Calculated properties

At the HSE06 level, Co substituting for Cu in MgCu2SiSe4 (Pmn21) (1 in 8) shows a computed largest Eg near the Fermi energy of 1.608 eV, a computed gap between the highest occupied and lowest unoccupied levels of 1.608 eV, a total spin moment per cell of 2 μB and a largest atomic spin magnetic moment of 1.907 μB.
At the HISS level, a Si_Al center in AlRb₆Sb₃ (P2₁/m, #11) (1 in 4) shows a computed largest Eg near the Fermi energy of 0.753 eV and a largest atomic spin magnetic moment of 0.029 μB.
At the r²SCAN level, Ag substituting for Cd in Pb3CdS2Se2 (R-3m) (1 in 4) shows a computed largest Eg near the Fermi energy of 0.847 eV and a computed gap between the highest occupied and lowest unoccupied levels of 0.000 eV.
According to r2SCAN+D3(BJ), a Ru_Sb center (3-fold site) in Sb₂AsS₂ (C2/m, #12) (1 in 12) has a computed largest Eg near the Fermi energy of 0.408 eV and a computed gap between the highest occupied and lowest unoccupied levels of 0.000 eV.
At the HSE06 level, TlAsTe₂ (R3m, #160) shows a computed largest Eg near the Fermi energy of 0.708 eV and a computed gap between the highest occupied and lowest unoccupied levels of 0.708 eV. Experimentally, TlAsTe2 (amorphous) has an optical gap of 0.62 eV (300 K).
At the DD-r2SCANH level, TiCdNa₂O₄ (I4̄, #82) shows a computed largest Eg near the Fermi energy of 5.918 eV and a computed gap between the highest occupied and lowest unoccupied levels of 5.918 eV.
At the HSE06 level, a Ca_Zn center in zinc selenite (Pnma, #62) (1 in 8) shows a computed largest Eg near the Fermi energy of 5.112 eV and a computed gap between the highest occupied and lowest unoccupied levels of 5.112 eV.
According to HSE06, a Cdᵢ⁰ center in Cd₂GeSe₄ (I4̄, #82) (35-atom cell) has a computed largest Eg near the Fermi energy of 1.579 eV and a computed gap between the highest occupied and lowest unoccupied levels of 0.000 eV.
At the PBEsol+U level, cubic strontium titanate shows a computed largest Eg near the Fermi energy of 1.798 eV and a computed gap between the highest occupied and lowest unoccupied levels of 1.798 eV. Experimentally, it has a band gap of 3.2 eV (powder, photoelectrochemical photocurrent spectrum).
According to HSE06, a Ga_Cd center (site 3 of 8) in ordered CdS₀.₂₅Se₀.₇₅ (P3m1, #156) (1 in 24) (remark: doubtful) has a computed largest Eg near the Fermi energy of 1.027 eV, a total spin moment per cell of 0.000 μB and a largest atomic spin magnetic moment of 0.000 μB.
According to HSE06+D3(BJ), Cl substituting for Br (site 2 of 4) in AlBr4 (P-1) (12.5% Cl) has a computed largest Eg near the Fermi energy of 3.564 eV and a computed gap between the highest occupied and lowest unoccupied levels of 3.564 eV.
At the optPBE-vdW level, a Bi_Te center (site 1 of 2) in Pb₈SSe₃Te₄ (R3̄m, #166) (1 in 8) shows a computed largest Eg near the Fermi energy of 0.479 eV and a computed gap between the highest occupied and lowest unoccupied levels of 0.000 eV.